Simulation summary

Ba4CaZnSe2O12 (R-3m) by r2SCAN meta-GGA -> mass per unit volume 6.30 g/cm^3, ΔE vs. competing phases 52 meV/atom, energy of cohesion 4.69 eV/atom
3R-CuRhO2 by r2SCAN meta-GGA -> magnetization M 0.00 μB per atom
LaPaO4 (I4_1/a) by HSE06 hybrid DFT -> mean atomic volume 14.0 Å^3/atom
MgBeF4 (I4_1/a) by a hybrid's calculation of manganese's light (HSE06 ΔSCF on r2SCAN+U's structure, scaled to measurement) -> Mn²⁺ emission energy 2.4 eV
Ca2Pd6B (Fm-3m) by r2SCAN meta-GGA -> calculated electronic band gap 0.00 eV
Ba24UMo7O48 (P-1) by r2SCANh -> mean atomic volume 17.0 Å^3/atom
ZrCoBi2 (P3m1) by r2SCAN meta-GGA -> bulk modulus B 91 GPa
ScNb2Al3 (151) surface (Cmmm) by r2SCAN meta-GGA -> work function φ 4.00 eV
GaAl5O9 (Cc) by HSE06 hybrid DFT -> calculated Eg (direct) 7.21 eV, calculated band-gap energy (incl. SOC) 7.16 eV
Sr4Ti2SnO10 (Cmce) by HSE06 hybrid DFT -> calculated electronic band gap 3.53 eV
Sr2La6Mg4Ge4O23 (P1) by r2SCAN+U -> formation enthalpy -3.09 eV/atom
ordered Hg0.25Zn0.75Te (I-42m), interstitial hydrogen (H_i) by r2SCAN, against HSE06's band edges -> donor depth below Ec 0.50 eV, defect acceptor level above the valence band edge 1.05 eV, depth of the defect's deepest level from the nearer band edge 0.50 eV, formation energy of interstitial H⁺ with the Fermi level at the valence band maximum 1.04 eV
Ti2GeO6 (P4_2/mnm), neutral oxygen vacancy defect (VO) by r2SCAN with the RPA's correction -> RPA-corrected E_f(V_O) 4.45 eV
La3NTe (Cmcm) by r2SCAN+rVV10 -> elastic shear modulus 34 GPa, Young's modulus 87 GPa
KScO2 (R-3m), ion: Bi3+ by r2SCAN with spin-orbit coupling, ΔSCF -> Stokes shift ΔS for Bi³⁺ ions 0.27 eV
MgSn2O5 (Cmcm) by HSE06 hybrid DFT -> calculated Eg (direct) 3.75 eV
silver pyrosilicate (C2/m) by r2SCAN meta-GGA -> magnetization M 0.00 μB per atom
CsAlTe2 (C2/c) by HSE06 hybrid DFT -> calculated Eg (direct) 2.87 eV
NaTi5O4 (P6_3/mmc) by r2SCAN+rVV10 -> bulk modulus B 170 GPa
YTiNbO6 (P2_1/c) by r2SCAN meta-GGA -> mean atomic volume 11.7 Å^3/atom
ZnBe3Te4 (11-20) surface (P6_3mc) by r2SCAN meta-GGA -> surface energy γ 0.35 J/m²
Rb2CoTe3O12 (Pmna), neutral oxygen vacancy defect (VO), at the O-rich extreme by r2SCAN+U -> E_f 1.20 eV
RbNa2Y3Hg6 (P4/nmm) by r2SCAN+rVV10 -> formation enthalpy -0.40 eV/atom
Rb2Na (11-20) surface (P6_3/mmc) by r2SCAN+rVV10 (remark: perhaps lowered by a distortion) -> surface energy γ 0.10 J/m²